optB86b-vdW predicts that B1 lithium hydride has an ωTO(Γ) of 588 cm^-1. As measured, it has a zone-centre TO phonon of 583.97 cm⁻¹.
PBE+U gives CoFe2O4 (Imma) a formation energy per atom of -1.56 eV atom⁻¹. Experiment gives CoFe2O4 (Fd-3m) a formation enthalpy of -1089 kJ/mol (298 K).
MS2 predicts that KY(TeO3)2 (Pnma) has a formation energy per atom of -1.97 eV atom⁻¹.
HSEsol gives C15 Co2Hf (No. 227) a spin moment per Hf atom of 0.28 μ_B and a spin moment per Co atom of 1.97 μ_B.
BLYP gives orthorhombic gadolinium aluminate an a of 5.432 Å, a lattice constant b of 7.571 Å and a c of 5.325 Å. Experiment gives GdAlO3 (Pnma) a = 5.29, b = 7.44, c = 5.25 Å (powder XRD, on the paper's own axes).
BEEF-vdW, with its ensemble's spread gives C15 ZrMo2 (Fd-3m) a formation energy per atom of -0.13 eV atom⁻¹. When ZrMo2 (Fd-3m) is measured, the formation enthalpy is -17.4 kJ/mol (powder, high-temperature direct synthesis calorimetry).
PBE0 gives A15 IrTi3 an a of 4.990 Å. Experiment gives IrTi3 (Pm-3n) a = 5.012 Å (experimental value quoted from ICSD 641115).
RPA predicts that β-Ti3Au (Pm-3n) (on the r2SCAN structure) (remark: from hcp Ti) has a formation energy per atom of -0.32 eV atom⁻¹.
BLYP predicts that geikielite (magnesium titanate) (No. 148) (remark: of the electrons alone, at long wavelengths) has a refractive index n of 2.16 and a birefringence of 0.306. In experiments on MgTiO3 (R-3), the refractive index is 2.19 (geikielite (hexagonal), mean index).
r²SCAN0 gives Hg3AsS4Cl (No. 186) an atomic volume of 25.0 Å³ per atom.
MS2 predicts that monoclinic MoO2 (P21/c) has a spin moment per Mo atom of 0.00 μ_B.
BLYP predicts that Co3V (No. 194) has a formation energy per atom of -0.17 eV atom⁻¹.
B3LYP gives strontium nitrate (Sr(NO3)2) (No. 205) a calculated smallest direct gap of 6.12 eV.
HSE06+D3 gives SnGa4S7 (No. 7) an a of 7.211 Å, a lattice constant b of 6.292 Å, a c of 12.305 Å and a crystallographic angle β of 106.74 °. When it is measured, a = 7.269, b = 6.361, c = 12.408 Å (293 K, X-ray diffraction, on the paper's own axes).
GGA-PBE predicts that Lu5Si3 (No. 193) has an atomic volume of 22.4 Å³ per atom. Measurements on Lu5Si3 (P63/mcm) find a volume of 22.35 Å³/atom (diffraction).
DD-r²SCANH with spin-orbit coupling gives defect chalcopyrite zinc gallium selenide (No. 82) (on the r2SCAN structure) a calculated smallest direct gap of 2.73 eV. In the lab, it shows a band gap of 2.2 eV (defect chalcopyrite, 298 K, approximate).
LAK gives Na2Zn3(SeO3)4 (C2/c) an atomic volume of 14.4 Å³ per atom. Experimentally, it has a volume of 14.16 Å³/atom (293 K, diffraction).
B3LYP gives Na2Te (Fm-3m) a calculated smallest direct gap of 3.23 eV.
optB88-vdW gives A15 AuZr3 (No. 223) an atomic volume of 20.9 Å³ per atom. As measured, it has a volume of 20.64 Å³/atom (diffraction).
SCAN predicts that titanium beryllide (TiBe12) (No. 139) has an a of 7.315 Å and a c of 4.161 Å. Measurements on it find a = 7.36, c = 4.195 Å (ThMn12 type).
OFR2 predicts that zinc-blende aluminum arsenide (No. 216) has a formation energy per atom of -0.55 eV atom⁻¹. Experiment gives it a formation enthalpy of -27.8 kcal/mol, or -0.603 eV/atom (298 K).
r²SCAN+D4 predicts that rhombohedral sulfur (No. 148) has an a of 10.761 Å and a c of 4.232 Å. In the lab, it shows a = 10.818, c = 4.28 Å (rhombohedral, S6 rings, 298 K, X-ray diffraction).
vdW-DF3-opt2 predicts that 2-manganese tetraphosphide has an atomic volume of 14.5 Å³ per atom. Experimentally, MnP4 (P-1) has a volume of 14.61 Å³/atom (diffraction).
r²SCAN+rVV10, corrected for spin-orbit coupling predicts that Pb2V3O18Se5 (No. 62) has a formation energy per atom of -1.51 eV atom⁻¹.